| Crystal | Space group | Case | Theory | Remark | Result | experiment |
|---|---|---|---|---|---|---|
| monoclinic ordered Ca$_{4}$Hg$_{0.5}$Zn$_{0.5}$Fe$_{3}$Si$_{8}$O$_{24}$ | No. 5 | gap: HSE06, wavelength: 589, thickness: 500 | r2SCAN+U with independent particles and HSE06's gap, at long wavelengths | - | zero-frequency IPA refractive index n(0) 1.75; static birefringence Δn (IPA) 0.029 | - |
| Ga3BN4 | Cm | - | r2SCAN+rVV10 | - | total magnetic moment per atom 0.00 μB per atom | - |
| TiAl3-type Pd$_{3}$Tl(112) slab | - | - | r2SCAN meta-GGA | - | r²SCAN adsorption energy of H -0.61 eV; r²SCAN adsorption energy of S -1.358 eV; E$_{ads}$(H) − E$_{ads}$(S) (r2SCAN) 0.75 eV | - |
| cuprite dicopper oxide | - | P$_{\mathrm{O}}$ | the study of a defect in HSE06 (with r2SCAN's lattice and size correction) | - | donor level below the CBM (HSE06) 2.00 eV; acceptor transition level of the defect above the valence band maximum (HSE06) 0.70 eV; HSE06 energy separation between the deepest defect level and the nearest band edge 0.70 eV | - |
| CdSiP2 | I-42d | - | r2SCAN, with the LDA for the positron | - | positron bulk lifetime τ$_{b}$ 223 ps | - |
| trigonal BaBi$_{2}$O$_{6}$ | No. 162 | - | DD-RSH-CAM with spin-orbit coupling | - | computed excess of the smallest direct bandgap over the fundamental bandgap at the DD-RSH-CAM level 0.01 eV | - |
| triclinic Lu$_{17}$Al$_{6}$MoO$_{36}$ | No. 1 | - | r2SCAN meta-GGA | - | average sound velocity v$_{m}$ 3.38 km/s; maximum sound velocity over all directions 6.16 km/s; speed of the slowest acoustic mode in its slowest direction 2.69 km/s; Z$_{ac}$ (polycrystalline) 49.3 MRayl; Cahill–Watson–Pohl κ$_{L}$,min at room temperature 1.07 W/(m·K) | - |
| triclinic Na$_{2}$Cu(C$_{3}$H$_{2}$O$_{3}$N$_{3}$)$_{4}$·6H$_{2}$O | No. 2 | - | r2SCAN+rVV10 | - | modulus of elasticity in shear 13 GPa; E 32 GPa | - |
| orthorhombic CrNi$_{2}$B$_{4}$ | No. 71 | - | r2SCAN meta-GGA | - | mean atomic volume 7.8 Å³/atom | - |
| monoclinic ScHfN$_{2}$ | No. 12 | - | r2SCAN meta-GGA | - | modulus of elasticity in shear 187 GPa; E 449 GPa | - |
| triclinic CsSb$_{2}$S$_{4}$ | No. 2 | - | HSE06 hybrid DFT | - | computed minimum direct band gap 2.45 eV; bandgap calculated with spin–orbit coupling (SOC) 2.13 eV | band gap = 2.05 eV (experimental gap quoted from McCarthy and Kanatzidis) |
| tetragonal BiZr$_{2}$O$_{2}$(103) slab | No. 139 | - | r2SCAN+rVV10 | - | work function φ 3.58 eV | - |
| orthorhombic SrCu$_{2}$GeSe$_{4}$ | No. 40 | - | r2SCAN+rVV10 | - | modulus of elasticity in shear 26 GPa; E 67 GPa | - |
| monoclinic PdPtSi$_{2}$ | No. 11 | - | r2SCAN meta-GGA | +0.72 eV on another face | E$_{ads}$(H) − E$_{ads}$(CO) (r²SCAN) 0.01 eV | - |
| cubic Mg$_{4}$Al$_{6}$O$_{12}$S(310) slab | No. 217 | - | r2SCAN meta-GGA | may be polar | surface energy σ 2.11 J m⁻² | - |
| monoclinic ZnBeGe$_{2}$N$_{4}$ | No. 7 | carriers: holes | HSE06 with spin-orbit coupling where it matters, at 300 K | - | HSE06 hole DOS mass 1.41 m0 | - |